Simulation summary

Compound  Symmetry  Case  Method  Remark  Computed VBM–CBM gap [eV]  experimental value
Cr₆RuRhN₂  P4/mmm  -  DFT-PBE  -  0.00  -
Lu2Si3N4O3  P-421m  -  PBE0  -  4.60  -
Sn3GeO8  Pmmm  -  HSE06@PBE  -  2.53  -
Cu2WS2Se2  Fmm2  -  HSEsol  -  1.90  -
Ga₂B₂N₃P  Pmm2  -  vdW-DF-cx  -  0.00  -
BaScIr6Si4  P6/mmm  -  DFT (LDA)  -  0.00  -
MoZr5N6  P-6m2  on the lattice of HfZr5N6  DFT-r2SCAN  -  0.00  -
Sc₃AlGe  Pm3̄m  -  DFT-HSE06  -  0.00  -
La₄InSnSi₄  P4/m  -  AM05  -  0.00  -
SnSiGe₂  P3m1  (0001) in-plane biaxial strain of -2%  DFT (LDA)  -  0.00  -
W3GeSi5  Cm  +4.5% shear strain between [001] and [010]  DFT-PBE  -  0.00  -
Ta₂MoCo₉  R3̄m  uniaxially strained by -0.8% along [0001]  DFT-PBEsol  -  0.00  -
GeCr₂SiSe₆  R3  -  revPBE  -  0.77  -
Al₂AsP  P3m1  -  DFT (LDA)  -  1.49  -
Na2NbNO6  R32  at 10 GPa  HSE06@PBE  -  2.95  -
SiTe₂  Ibam  -  PBE0  doubtful: the step to a band edge, which was taken from another method's bands, may not hold here  0.92  -
PbFCl-type LaOCl  -  +3% (001) biaxial strain, out-of-plane dimension fixed  DFT-PBEsol  -  4.19  -
Ga₂BiSe₄  P4/nnc  -  DFT-PBEsol  -  1.83  -
HfN  P6₃/mmc  at the lattice parameters of NbN  r2SCAN+rVV10  -  0.00  unstrained HfN (Fm-3m): band gap = 0 eV (a metal, no gap)
B₂NP  C2/m  -  DFT (LDA)  -  0.24  -
Ba3ZrSn2O9  P4/mmm  -  DFT-r2SCAN  -  2.23  -
Ga4Sb3As  P-43m  +2% uniaxial strain along [001]  DFT (LDA)  -  0.00  unstrained GaAs0.25Sb0.75 (alloy, F-43m): band gap = 0.68 eV (polycrystal, 300 K, optical)
Te-I  -  ε = +1.5% along [112̄0], all other strain components zero  PBE+D3(BJ)  doubtful: the gap is so narrow that the bands may be crossed or inverted  0.05  unstrained Te (P3121): band gap = 0.33 eV
wurtzite BAs  -  -  PBE0  -  2.55  BAs (cubic (zinc blende), F-43m): band gap = 1.82 eV (single crystal, 300 K, UV-visible absorption)